DFT results

According to AM05, Ge7C (P-43m) (+3% biaxial strain in the (001) plane, other dimensions held) has an average DOS within approximately ±0.2 eV of the Fermi level of 0.103 states/eV per atom. According to GGA-PBE, BiF$_3$ (Pnma) has a CBM effective mass of 1.15 mₑ. Experiment gives Al2GaN3 (alloy, P63mc) a band gap of 4.87 eV (film, optical transmittance and reflectance). At the GLLB-SC level, Al$_2$GaN$_3$ (Cm) (+1% biaxial strain in the (001) plane) shows a calculated smallest valence-to-conduction band gap at the same k-point of 4.786 eV. In experiments on unstrained NbP (non-centrosymmetric body-centred tetragonal (NbAs type), I41md), the highest zone-centre phonon is 389.2 cm⁻¹ (single crystal, 300 K, polarized micro-Raman). According to r²SCAN, NbP (I41md) (+0.5% biaxial strain in the (001) plane) (remark: without LO-TO splitting) has a highest phonon wavenumber at q = 0 (without LO–TO splitting) of 386 cm^-1. According to SCAN, FeVS$_2$F$_2$ (Pmm2) has an average DOS within approximately ±0.2 eV of the Fermi level of 0.586 states/eV per atom, a spin polarization near the Fermi level of 6.63 % and a highest spin moment of any atom of 2.908 μ_B. Measurements on unstrained ZnS (4-layer polytype, P63mc) find a volume of 19.81 Å³/atom (diffraction). According to Stillinger-Weber (force field), 4H-ZnS (+1.5% biaxial strain in the (0001) plane) has an atomic volume of 20.0 Å^3/atom. At the PBE+U level, Mn$_2$EuC$_2$ (Fddd) shows an a-axis lattice constant of 6.108 Å, a unit-cell parameter b of 8.631 Å and a unit-cell edge length c of 9.241 Å. At the GGA-PBE level, BaCaZrNbO6 (F-43m) (remark: doubtful: it includes the strain energy of another functional's geometry) shows a ΔH$_f$ of -2.95 eV/atom. At the GGA-PBEsol level, VSr$_3$O$_4$ (Pm-3m) shows a mass per unit volume of 5.215 g/cc, a ⟨d$_{NN}$⟩ of 2.468 Å, an a-axis lattice constant of 4.936 Å and an average Sr-site bond length (6 nearest neighbors) of 2.468 Å. Experiment gives unstrained SiC (α, hexagonal, P63mc) a hole mass of 1 m_e. At the LDA level, 8H-SiC (-3% uniaxial strain along [0001]) shows a reciprocal of the direction-averaged inverse hole effective mass of 0.540 mₑ, an E(ε) − E(0) of 16.34 meV/atom and a longitudinal stress in uniaxial tension (+) or compression (−) of -17.37 GPa. According to GGA-PBE, ZrCs$_2$Cl$_3$I$_3$ (R3m) has an atomic volume of 43.0 Å^3/atom. At the MACE-MPA-0 (machine-learned potential) level, Zr$_3$HfO$_8$ (C2/c) shows a ΔH$_f$ of -3.54 eV/atom.